Task: estimate the DFT-PBE result for YNi2Ga3 (space group P6/mmm).
Answer: a-axis lattice constant 9.355 angstrom and lattice parameter c 3.832 angstrom
In the lab, it shows a = 8.778, c = 4.143 Å (polycrystal, X-ray powder diffraction).

Q: What does DFT-PBEsol give for monoclinic Hf3MoSi4 (space group Pm, #6)?
A: The magnetic moment per atom is 0.05 μB per atom.

Task: estimate the rev-vdW-DF2 result for alpha-Zr (space group P63/mmc).
Answer: calculated E_gap 0.00 eV
When it is measured, the band gap is 0 eV (hexagonal, a metal, no gap).

Q: What does DFT-r2SCAN give for wurtzite aluminium antimonide?
A: The calculated minimum direct energy gap is 1.378 eV.
As measured, AlSb (F-43m) has a smallest direct gap of 2.2 eV.

Q: What does r2SCAN+rVV10 give for Sr2HfPbO6 (space group Fm-3m) (remark: doubtful)?
A: The directionally averaged hole effective mass (harmonic mean) is 1.257 m₀.

Q: What does HSE06@PBE give for SiS2-type beryllium dibromide (under uniaxial strain of -1.5% in the [001] direction)?
A: The calculated E_gap is 6.54 eV.

Task: estimate the DFT-r2SCAN result for hexagonal tantalum diboride.
Answer: near-Fermi-level density of states (DOS, window half-width ≈ 0.2 eV) 0.333 states/eV per atom and average Fermi velocity 8.961 10⁵ m/s

Task: estimate the vdW-DF-cx result for TaV3Si3Ge (space group Pm) (remark: doubtful: the cells may differ in a second way, such as a distortion that only some of them made, so their differences needn't come from the stated change).
Answer: near-Fermi-level density of states (DOS, window half-width ≈ 0.2 eV) 0.552 states/eV per atom

Task: estimate the PBE0@PBE result for hexagonal ordered W0.5Mo0.5Te2 (space group P-6m2, #187) (under uniaxial strain of +0.8% in the [1-100] direction).
Answer: calculated minimum direct energy gap 1.984 eV

Task: estimate the DFT-r2SCAN result for Ge3Si2 (space group R3m) (remark: doubtful: it includes the strain energy of another functional's geometry).
Answer: formation energy per atom 0.02 eV atom⁻¹

Q: What does DFT (LDA) give for calcite-type chromium orthoborate?
A: The highest spin magnetic moment among all atomic sites is 2.683 Bohr magnetons.

Q: What does MACE-MPA-0 (machine-learned potential) give for monoclinic ordered Zr0.5Ti0.5H2 (space group C2/m, #12) (biaxial ε∥ = -2%, (001) plane)?
A: The mean atomic volume is 8.2 A^3/atom.

Task: estimate the vdW-DF-cx result for ZnSnO2 (space group P4mm) (remark: doubtful).
Answer: directionally averaged hole effective mass (harmonic mean) 1.575 m₀

Task: estimate the DFT (LDA) result for TiMo2ReTe8 (space group P-6m2) (remark: doubtful: it includes the strain energy of another functional's geometry).
Answer: formation energy per atom -0.17 eV atom⁻¹

Q: What does WC+U give for monoclinic Sr2MnTeO6 (space group C2/m, #12)?
A: The magnetic moment per atom is 0.50 μB per atom.

Q: What does DFT-PBEsol give for monoclinic MgZnSi2N4 (space group P21, #4) (+1.5% (001) biaxial strain, out-of-plane dimension fixed)?
A: The electron effective mass is 0.34 m₀.

Task: estimate the DFT-PBE result for trigonal PbNbCSn (space group P3m1, #156).
Answer: near-Fermi-level density of states (DOS, window half-width ≈ 0.2 eV) 0.637 states/eV per atom and average Fermi velocity 4.244 10⁵ m/s

Q: What does PBE+D3(BJ) give for hexagonal ScNbSe4 (space group P-6m2, #187) (+2.4% (0001) biaxial strain, out-of-plane dimension fixed)?
A: The near-Fermi-level density of states (DOS, window half-width ≈ 0.2 eV) is 1.135 states/eV per atom and the average of the two in-plane principal stresses (tension taken as positive) is 3.003 GPa.

Q: What does MACE-MPA-0 (machine-learned potential) give for tetragonal BaCaTi2O6 (space group P4mm, #99)?
A: The VRH shear modulus G is 48.54 GPa, the Hill Young's modulus EH is 121.5 GPa, the elastic stiffness constant C11 is 290.6 GPa, the elastic stiffness constant C12 is 66.65 GPa, the elastic stiffness constant C13 is 66.60 GPa and the elastic stiffness constant C33 is 50.83 GPa.

Task: estimate the PBE+D3(BJ) result for Be3MgO4 (space group I-42m).
Answer: mean atomic volume 7.9 A^3/atom

Q: What does DFT (LDA) give for orthorhombic Ag3Sb (space group Pmm2, #25) (biaxial ε∥ = +1%, (001) plane)?
A: The calculated E_gap is 0.00 eV.
Measurements on unstrained Ag3Sb (phase not stated) find a band gap of 0 eV (metallic, no gap).

Task: estimate the DFT-PBEsol result for tetragonal Ta5Nb2Ru7 (space group P4/mmm, #123) (biaxial ε∥ = +4.5%, (001) plane).
Answer: relative change in the (001) interplanar spacing -9.516 %

Task: estimate the PET-OMat-S (machine-learned potential) result for MoHfP2 (space group P-3m1) (+3.6% uniaxial strain along [11-20], other dimensions held).
Answer: E(ε) − E(0) 13.50 meV/atom and uniaxial stress (tension positive) 7.246 GPa

Q: What does DFT-PBEsol give for orthorhombic CsNSe (space group Amm2, #38) (remark: without LO-TO splitting)?
A: The ω_max(Γ) is 858 cm-1.

Q: What does DFT (LDA) give for tetragonal Au3In4 (space group I4/mmm, #139)?
A: The mean atomic volume is 20.3 A^3/atom.

Task: estimate the r2SCANh result for Ruddlesden-Popper Sr2SnO4 (space group I4/mmm).
Answer: calculated E_gap 4.41 eV
Experimentally, Sr2SnO4 (Cmce) has an optical gap of 4.6 eV (roughly, at an unstated temperature, by optical absorption).

Task: estimate the DFT-PBEsol result for hexagonal Sc2GaAlO6 (space group P-6m2, #187) (remark: without LO-TO splitting).
Answer: ω_max(Γ) 742 cm-1

Q: What does PET-OMat-S (machine-learned potential) give for Ga6N5P (space group P3m1)?
A: The elastic stiffness constant C44 is 73.76 GPa.

Q: What does rev-vdW-DF2 give for SiSbCl (space group P3m1)?
A: The average Fermi velocity is 4.116 10⁵ m/s.

Q: What does PBE+D3(BJ) give for rhombohedral MoSTe (space group R3m, #160) (remark: without LO-TO splitting)?
A: The ω_max(Γ) is 410 cm-1.

Q: What does DFT-PBE give for hexagonal PtMoSi (space group P-62m, #189) (external pressure of 3 GPa)?
A: The near-Fermi-level density of states (DOS, window half-width ≈ 0.2 eV) is 0.567 states/eV per atom.

Q: What does DFT (LDA) give for zincblende zirconium(IV) carbide (space group F-43m, #216)?
A: The VRH shear modulus G is 33.29 GPa, the Hill Young's modulus EH is 93.43 GPa, the elastic stiffness constant C11 is 184.6 GPa, the elastic stiffness constant C12 is 149.4 GPa and the elastic stiffness constant C44 is 50.97 GPa.
As measured, ZrC (Fm-3m) has a shear modulus of 162 GPa (298 K). As measured, ZrC (cubic, Fm-3m) has a Young's modulus of 407 GPa (polycrystal, 293 K).